Simulation summary

Formula  Symmetry  Case  Functional  Remark  Result  lab value
Ti8Cd2CuAg  Pmm2  -  EV93  -  theoretical band gap 0.00 eV  -
Sc2Mn2Ga2C  C2/m  (010) surface, 6.6 Å film  HSE06  -  magnetic moment 1.02 μB/atom  -
BaAg2BSe4(1 0 0) slab  I-42m  6.8 Å slab  HSE06  -  theoretical band gap 0.00 eV  -
LiHZnCO4  Pmn21  -  WC  -  theoretical widest gap near the Fermi level 3.828 eV; theoretical gap between filled and empty levels 3.828 eV  -
HBiSe2O6  Cmc21  -  rVV10  -  theoretical band gap 3.42 eV  -
LaIrAuGa2  P4/nmm  (100) surface, 4.3 Å film  r²SCAN  -  mean distance to the nearest neighbour 2.565 Å; distance between the film's outermost nuclei 2.734 Å; shortest distance between two atoms 2.464 Å  -
Mg4Pd3In  P4/mmm  -  r²SCAN  -  density of states within about 0.4 eV of the Fermi level 0.329 states/eV per atom  -
Ti4InSiC2  P-6m2  -  SevenNet-0 (machine-learned potential)  -  formation energy -0.80 eV/atom  -
Ni3Cu(0 1 0) slab  C2/m  7.4 Å slab  HISS  doubtful: it includes the strain energy of another functional's geometry  surface energy 1.74 J/m2  -
Ta6Mo5Co(0 0 1) slab  Immm  6.7 Å slab  GGA-PBEsol  -  magnetic moment 0.07 μB/atom  -
Zr2Pd9Ge  P4/mmm  Nb substituting for Zr, 1 in 4  AM05  doubtful: it includes the strain energy of another functional's geometry  substitution energy 1.87 eV  -
WMo9  P4/mmm  (101) surface, 9.2 Å film  WC  doubtful  density of states within about 0.2 eV of the Fermi level 0.801 states/eV per atom  -
Ba2GeNAs(0 1 0) slab  P21/m  6.3 Å slab  GGA-PBEsol  -  ionization potential 2.81 eV  -
C54 TiSi2  Fddd  Re substituting for Si, 1 in 24  HSE06  -  substitution energy 1.65 eV  -
Ta3W2Mo3  R-3m  neutral point defect V_{Ta}, 32-atom host supercell, chemical potentials taken from the elemental phases  r2SCAN+SOC  doubtful: it includes the strain energy of another functional's geometry  formation energy 5.09 eV  -
Ti6PtSn  Pm-3  Zn substituting for Pt, 1 in 4  rev-vdW-DF2  -  density of states within about 0.4 eV of the Fermi level 1.169 states/eV per atom  -
Co4PdNi(11-20) slab  P-6m2  7.6 Å slab  EAM (force field)  -  surface energy 2.00 J/m2  -
Y2NiZn(1 1 0) slab  P4/mmm  4.8 Å slab  HSE06  doubtful: it includes the strain energy of another functional's geometry  surface energy 1.08 J/m2  -
Ti3AgTe6  R-3  -  N12  -  density of states within about 0.2 eV of the Fermi level 0.636 states/eV per atom  -
Ni4ZnO8  R-3m  neutral point defect Li_{i}, supercell size: 26 atoms  HSE06  not the ground state  net spin moment of the cell 5 μB; largest spin moment on one atom 1.714 μB  -
TiV2  P63/mmc  -  HSE06  doubtful: it includes the strain energy of another functional's geometry  formation energy 0.10 eV/atom  -
InAl2P3  Cc  -  r2SCAN+D3(BJ)  -  hole mass (harmonic mean over directions) 0.324 m_e  -
ordered Cd0.8Zn0.2Te  I-4  point defect Se_{Te} (next to 3 Cd and 1 Zn), 1 in every 15 substituted  r²SCAN  -  theoretical widest gap near the Fermi level 1.216 eV; theoretical gap between filled and empty levels 1.216 eV  undoped Cd0.8Zn0.2Te (alloy, F-43m): band gap = 1.57 eV (300 K, optical transmission cut-on)
CaMg3Nb2N6  P1  -  optB88-vdW  -  hole mass (harmonic mean over directions) 0.663 m_e; energy of mixing from Ca2NbN3 and Mg2NbN3 in the C2/c structure 27.41 meV/atom  -